DFT results

| crystal | space group | method | result | lab value |
|---|---|---|---|---|
| thallium silver copper chloride (Tl2AgCuCl5) | Cmc21 | r2SCAN+U+rVV10 | max. atomic-sphere spin moment ms 0.29 μB; average spin splitting in the highest 1 eV of occupied states 0.006 eV; average spin splitting in the lowest 1 eV of unoccupied states 0.002 eV; energy by which the best altermagnetic configuration is favored over the best non-altermagnetic one 0.3 meV per magnetic atom | - |
| Co2RuGaC | P4/mmm | DFT (r2SCAN) | max. atomic-sphere spin moment ms 1.09 μB | - |
| scandium neptunium oxide (Sc2NpO6) | P42/mnm | r2SCAN+U | max. atomic-sphere spin moment ms 1.06 μB; energy by which the best altermagnetic configuration is favored over the best non-altermagnetic one -1.2 meV per magnetic atom | - |
| SRO | P63mc | DFT (r2SCAN) | max. atomic-sphere spin moment ms 0.68 μB; energy by which the best altermagnetic configuration is favored over the best non-altermagnetic one -84 meV per magnetic atom | SrRuO3 (Pnma): ordered moment 1.4 μB (for Ru, neutron powder diffraction) |
| Mn-Fe-Rh compound Mn2FeRh9 | P4/mmm | DFT (r2SCAN) | max. atomic-sphere spin moment ms 3.73 μB | - |
| Ni2Pd3O8 | C2/m | r2SCAN+U | max. atomic-sphere spin moment ms 1.64 μB | - |
| Cs3Bi3USe8 | R-3m | r2SCAN+rVV10 | max. atomic-sphere spin moment ms 2.01 μB | - |
| Gd2OS2 | P21/c | DFT (r2SCAN) | max. atomic-sphere spin moment ms 6.86 μB; energy by which the best altermagnetic configuration is favored over the best non-altermagnetic one -0.2 meV per magnetic atom | - |
| Ca-Co-Ga compound Ca2Co2Ga3 | C2/m | DFT (r2SCAN) | max. atomic-sphere spin moment ms 1.12 μB | - |
| Ta-Nb-Fe compound Ta4Nb2Fe7 | R-3m | DFT (r2SCAN) | max. atomic-sphere spin moment ms 2.71 μB | - |
| potassium uranium tin selenide (K3USn2Se6) | C2/m | r2SCAN+rVV10 | max. atomic-sphere spin moment ms 1.41 μB | - |
| Fe2Si | P4/mmm | DFT (r2SCAN) | max. atomic-sphere spin moment ms 2.87 μB | - |